Q: What does AM05 give for cubic ScN?
A: The volume is 11.2 Å³ per atom.
As measured, it has a volume of 10.94 Å³/atom (diffraction).

Q: What does GGA-PBE give for HfSi2N4 (Cc) (-2.4% strain applied along the [100] axis)?
A: The volume is 10.8 Å³ per atom.

Task: estimate the PET-OMat-S+D3(BJ) (machine-learned potential) result for CaTiO2Se (Amm2) (10 GPa).
Answer: volume 14.6 Å³ per atom

Task: estimate the GGA-PBE result for Co2SiO4 (Fd-3m) (+1% uniaxial strain along [001]).
Answer: volume 9.7 Å³ per atom
Experimentally, unstrained Co2SiO4 (Pnma) has a volume of 10.51 Å³/atom (2 K, diffraction).

Q: What does r²SCAN give for Ge2ZrNbO6 (Amm2)?
A: The volume is 13.8 Å³ per atom.

Q: What does LDA give for 2H-ZnS?
A: The volume is 18.5 Å³ per atom.
Experiment gives ZnS (P63mc) a volume of 19.81 Å³/atom (diffraction).

Task: estimate the GGA-PBE result for CsInOS (Pmm2) (3 GPa).
Answer: volume 26.0 Å³ per atom

Task: estimate the GGA-PBE result for CuAl (Pm-3m).
Answer: volume 13.4 Å³ per atom
As measured, CuAl (C2/m) has a volume of 14.03 Å³/atom (diffraction).

Task: estimate the r2SCAN+rVV10 result for ZnGeS2 (P4/nmm) (2 GPa).
Answer: volume 21.3 Å³ per atom

Task: estimate the GGA-PBE result for AlBi2FeO6 (R3).
Answer: volume 12.4 Å³ per atom

Q: What does WC give for ordered Hf0.5Zr0.5O2 (P-4m2) (+1% equibiaxial strain in (001))?
A: The volume is 11.2 Å³ per atom.

Task: estimate the PET-MAD-S 1.6 (machine-learned potential) result for CuPt-ordered Ga2PAs (R3m).
Answer: volume 21.5 Å³ per atom

Q: What does PET-MAD-S 1.6 (machine-learned potential) give for ordered Sn0.75Si0.25 (P-6m2)?
A: The volume is 31.3 Å³ per atom.

Q: What does PET-OMAD-S (machine-learned potential) give for W (Im-3m)?
A: The volume is 15.7 Å³ per atom.
Experimentally, it has a volume of 15.85 Å³/atom (298 K, diffraction).

Q: What does PET-OMAD-S (machine-learned potential) give for BaNi2P2 (I4/mmm)?
A: The volume is 17.8 Å³ per atom.

Q: What does LDA give for Cs2SiF6 (Fm-3m) (+1% strain applied along the [111] axis)?
A: The volume is 17.9 Å³ per atom.
In the lab, unstrained Cs2SiF6 (Fm-3m) shows a volume of 19.52 Å³/atom (diffraction).

Q: What does GGA-PBE give for Tb2CrGa6Ge2 (P4/mmm)?
A: The volume is 19.1 Å³ per atom.

Q: What does PBE+D3(BJ) give for ordered SnS1.5Se0.5 (P3m1) (1 GPa)?
A: The volume is 22.6 Å³ per atom.

Q: What does r²SCAN give for 2H-AgAlO2?
A: The volume is 11.0 Å³ per atom.
Experimentally, it has a volume of 11.09 Å³/atom (diffraction).

Q: What does GGA-PBE give for CaRu2HfO6 (R32)?
A: The volume is 11.2 Å³ per atom.

Q: What does GFN1-xTB (tight binding) give for fcc Cu (8 GPa)?
A: The volume is 12.8 Å³ per atom.
Measurements on Cu (Fm-3m) at ambient pressure find a volume of 11.81 Å³/atom (diffraction).

Q: What does SevenNet-0 (machine-learned potential) give for ordered Cd0.5Zn0.5Te (P-4m2) (-1% equibiaxial strain in (001))?
A: The volume is 32.6 Å³ per atom.

Task: estimate the EAM (force field) result for TiTa3Co8 (P3m1).
Answer: volume 13.0 Å³ per atom

Q: What does PET-OMAD-S (machine-learned potential) give for Ge3N4 (I-43d)?
A: The volume is 11.3 Å³ per atom.